Simulation summary

| compound | symmetry | case | theory | WF [eV] | experiment |
|---|---|---|---|---|---|
| Ti4ZnN2 | Cmcm | (130) surface | r2SCAN meta-GGA | 3.80 | - |
| Zr5O2 | C2/c | (100) surface | r2SCAN meta-GGA | 3.31 | - |
| Cu5GeP | P4/mmm | (100) facet | r2SCAN meta-GGA | 4.50 | - |
| A15 trivanadium silicide | - | (100) facet | DFT (PBEsol) | 4.05 | V3Si (A15 (beta-tungsten structure), Pm-3n): work function = 4.4 eV ((001) face, previous measurement quoted) |
| Ti2Pt | I4/mmm | (102) facet | r2SCAN meta-GGA | 3.79 | - |
| YBeBi | Cmcm | (010) surface | r2SCAN+rVV10 | 4.72 | - |
| TmLu2Fe9 | R-3m | (0001) facet | r2SCAN meta-GGA | 3.09 | - |
| CuAl2-type Zr2Ni | - | (211) facet, no spin | r2SCAN meta-GGA | 3.91 | - |
| Tc2N | P63/mmc | (0001) surface | DFT (PBEsol) | 5.78 | - |
| Tl6IO12 | R-3 | (01-12) facet | r2SCAN meta-GGA | 4.92 | - |
| MgAlSi | Pnma | (210) surface | r2SCAN meta-GGA | 4.15 | - |
| ScZrN2 | P4/mmm | (110) surface | r2SCAN meta-GGA | 2.04 | - |
| Ni4Ge3Si | P21/m | (102) facet, no spin | r2SCAN meta-GGA | 4.98 | - |
| Y2Hf2N3 | C2/m | (201) facet | r2SCAN meta-GGA | 3.24 | - |
| NiAs-type TiSb | P63/mmc | (11-23) surface | r2SCAN meta-GGA | 4.32 | - |
| LiRuIn2 | Fm-3m | (111) surface | DFT (PBEsol) | 3.54 | - |
| D022 VNi3 | I4/mmm | (112) facet, no spin | r2SCAN meta-GGA | 5.07 | - |
| Sr2Cu15Zn2 | R-3m | (01-12) facet | r2SCAN meta-GGA | 3.45 | - |
| TmTaB4 | P6/mmm | (10-12) facet | r2SCAN meta-GGA | 3.86 | - |
| UIr3B2 | P6/mmm | (10-11) facet | r2SCAN meta-GGA | 4.06 | - |
| Zr3CdO | Cmcm | (021) facet | r2SCAN meta-GGA | 4.08 | - |
| TiCoGa5 | P4/mmm | (112) facet, no spin | r2SCAN meta-GGA | 4.62 | - |
| MoSi2-type Hf2Cu | I4/mmm | (110) surface | r2SCAN meta-GGA | 3.98 | - |
| CsHg3Bi | Cmcm | (011) facet | r2SCAN+rVV10 | 3.62 | - |
| Mn2Ir | Cmcm | (010) facet | r2SCAN meta-GGA | 4.42 | - |
| Ce3Ga | Pm-3m | (100) facet | r2SCAN meta-GGA | 2.70 | - |
| Th2Pd | I4/mcm | (211) facet | r2SCAN meta-GGA | 3.39 | - |
| Mg2Pd3In | R-3m | (21-31) surface | r2SCAN meta-GGA | 3.79 | - |
| Zr3Te | I-4 | (001) facet | r2SCAN meta-GGA | 3.23 | - |
| TiNi6Cu | P4/mmm | (100) facet | r2SCAN meta-GGA | 4.65 | - |
| Ta3B2 | P4/mbm | (301) surface | r2SCAN meta-GGA | 4.18 | - |
| Ba2Bi3 | Immm | (010) surface | r2SCAN+rVV10 | 3.67 | - |